Computed values

At the PET-OMAD-S (machine-learned potential) level, HfScRu (Pmma) (2 + 2 superlattice) shows a bulk modulus of 107 GPa.
According to hybrid DFT (HSE06), PtAuAl (Cmmm) (1/1 superlattice) has a bulk modulus of 169 GPa.
At the DFT (PBEsol) level, Ir$_{2}$In$_{3}$ (P$\bar{3}$m1) shows a bulk modulus of 151 GPa.
At the DFT-LDA level, LiTlBr2Cl2 (P21/m) (2 + 2 superlattice) shows a bulk modulus of 23 GPa.
According to EAM (force field), ordered Mo$_{0.5}$W$_{0.5}$Fe$_{3}$ (Amm2) (1/1 superlattice) has a bulk modulus of 208 GPa.
According to PET-MAD-S 1.6 (machine-learned potential), InGa$_{2}$AsPSb (Pmm2) (1/1 superlattice) has a bulk modulus of 58 GPa.
At the MACE-MPA-0 (machine-learned potential) level, BaAu$_{2}$AlGa (Pmm2) (1/1 superlattice) shows a bulk modulus of 58 GPa.
At the PET-MAD-S 1.6 (machine-learned potential) level, NbAs (niobium arsenide) (I4$_{1}$md) shows a bulk modulus of 155 GPa. When NbAs (I41md) is measured, the bulk modulus is 179.6 GPa (tetragonal, powder, 300 K, high-pressure XRD).
According to SevenNet-l3i5 (machine-learned potential), CeSeBr (P4/nmm) has a bulk modulus of 54 GPa.
At the DFT (PBEsol) level, SrCaAg2AsP (P3m1) (1 + 1 superlattice) shows a bulk modulus of 62 GPa.
At the EAM (force field) level, WFePt2 (P4/mmm) shows a bulk modulus of 197 GPa.
According to SevenNet-0 (machine-learned potential), MnFeIr$_{4}$Co$_{2}$ (Pmmm) (1/1 superlattice) has a bulk modulus of 235 GPa.
At the DFT (PBEsol) level, HfZrCu$_{2}$Ga$_{2}$ (P$\bar{3}$m1) (1/1 superlattice) shows a bulk modulus of 137 GPa.
At the DFT (r2SCAN) level, TaCo$_{2}$Al (Fm$\bar{3}$m) shows a bulk modulus of 214 GPa.
According to EAM (force field), Ta$_{2}$CoAgCu$_{4}$ (P2$_{1}$/m) (2/2 superlattice) has a bulk modulus of 139 GPa.
At the DFT (PBEsol) level, MgAsP (I2$_{1}$2$_{1}$2$_{1}$) (1/1 superlattice) shows a bulk modulus of 42 GPa.
According to EAM (force field), Pd$_{2}$Pt$_{2}$NiCu$_{3}$ (P4/mmm) (2/2 superlattice) has a bulk modulus of 169 GPa.
According to PET-OMat-S (machine-learned potential), Fe$_{4}$PtNi (P6/mmm) has a bulk modulus of 332 GPa.
At the MACE-MPA-0 (machine-learned potential) level, Ba2Mg4CoPt (Amm2) (1 + 1 superlattice) shows a bulk modulus of 35 GPa.
According to DFT (PBEsol), HfBiSb (Pma2) (2 + 2 superlattice) has a bulk modulus of 87 GPa.
According to SevenNet-l3i5 (machine-learned potential), ScTiAu2 (Pmm2) (3 + 3 superlattice) has a bulk modulus of 112 GPa.
At the PET-OMAD-S (machine-learned potential) level, MoWB (P4/nbm) (2/2 superlattice) shows a bulk modulus of 295 GPa.
According to HSE06+D3(BJ), NbSeSH (P3m1) (3/3 superlattice) has a bulk modulus of 72 GPa.
According to PET-OMat-S+D3(BJ) (machine-learned potential), ordered Mg$_{0.5}$Zn$_{0.5}$O (P3m1) (3/3 superlattice) has a bulk modulus of 125 GPa.
At the DFT (r2SCAN) level, Gd4BiSbO4 (Pmmn) (2 + 2 superlattice) shows a bulk modulus of 74 GPa.
At the PET-OMAD-S (machine-learned potential) level, NbMoB$_{4}$ (P6/mmm) (1/1 superlattice) shows a bulk modulus of 267 GPa.
According to DFT (PBEsol), LuBiO$_{4}$ (C2/c) has a bulk modulus of 144 GPa.
According to DFT (PBEsol), Rb$_{2}$MnBr$_{2}$Cl$_{2}$ (Cmm2) (2/2 superlattice) (remark: not the ground state) has a bulk modulus of 20 GPa.
According to PET-OMat-S (machine-learned potential), Ta$_{2}$Nb$_{5}$V$_{5}$ (P2/m) (1/1 superlattice) has a bulk modulus of 166 GPa.
According to MACE-MPA-0 (machine-learned potential), Cr2Ir2CoNi (P-1) (2 + 2 superlattice) has a bulk modulus of 247 GPa.
At the DFT-LDA level, ordered Zr$_{0.5}$Ti$_{0.5}$Al$_{3}$ (P4/nmm) (2/2 superlattice) shows a bulk modulus of 114 GPa.
According to PET-OMAD-S (machine-learned potential), Hg$_{4}$SrBi$_{2}$ (R$\bar{3}$m) has a bulk modulus of 38 GPa.